DFT results

Within r2SCAN+U+rVV10, CoMg3Cl8 (R-3m) is found to have a mean atomic volume of 21.8 Å3/atom. Within r2SCAN, a randomly substituted solid solution of BAs0.923N0.077 (F-43m) is found to have a mean atomic volume of 13.1 Å3/atom. Within r2SCAN, WCu3O6 (Pa-3) is found to have a mean atomic volume of 11.7 Å3/atom. Measurements on WCu3O6 (Pa-3) find a volume of 11.75 Å³/atom (diffraction). MnV2Cl6 (C2/m) was studied in r2SCAN+U+rVV10, where its mean atomic volume equals 22.0 Å3/atom. Within r2SCAN+rVV10, a randomly substituted solid solution of Hg0.886Mg0.114Te (F-43m) is found to have a mean atomic volume of 34.6 Å3/atom. Within r2SCAN, beta-gallium(III) selenide (Cc) is found to have a mean atomic volume of 25.2 Å3/atom. Measurements on it find a volume of 24.56 Å³/atom (diffraction). Within r2SCAN+U, a randomly substituted solid solution of V0.5Ru0.5O2 (Pmma) is found to have a mean atomic volume of 10.2 Å3/atom. Within r2SCAN+U, a randomly substituted solid solution of CaV0.875Ti0.125O3 (Pnma) is found to have a mean atomic volume of 10.8 Å3/atom. A randomly substituted solid solution of Ni0.75Mg0.25WO4 (P2/c) was studied in r2SCAN+U, where its mean atomic volume equals 10.8 Å3/atom. Ni21Ge2B6 (Fm-3m) was studied in r2SCAN, where its mean atomic volume equals 9.6 Å3/atom. Within r2SCAN, a random alloy of Zr0.5Y0.5N (Fm-3m) is found to have a mean atomic volume of 13.2 Å3/atom. Within r2SCAN, a randomly substituted solid solution of AgAlS0.75Se1.25 (I-42d) is found to have a mean atomic volume of 23.3 Å3/atom. Within r2SCAN+rVV10, IrSr3Ba (Pmn21) is found to have a mean atomic volume of 45.2 Å3/atom. InLi4AsO6 (C2) was studied in r2SCAN, where its mean atomic volume equals 9.4 Å3/atom. Y2Ge2O7 (P43212) was studied in r2SCAN, where its mean atomic volume equals 13.1 Å3/atom. In the lab, it shows a volume of 13.02 Å³/atom (diffraction). potassium scandium molybdate (P-3m1) was studied in r2SCAN, where its mean atomic volume equals 17.4 Å3/atom.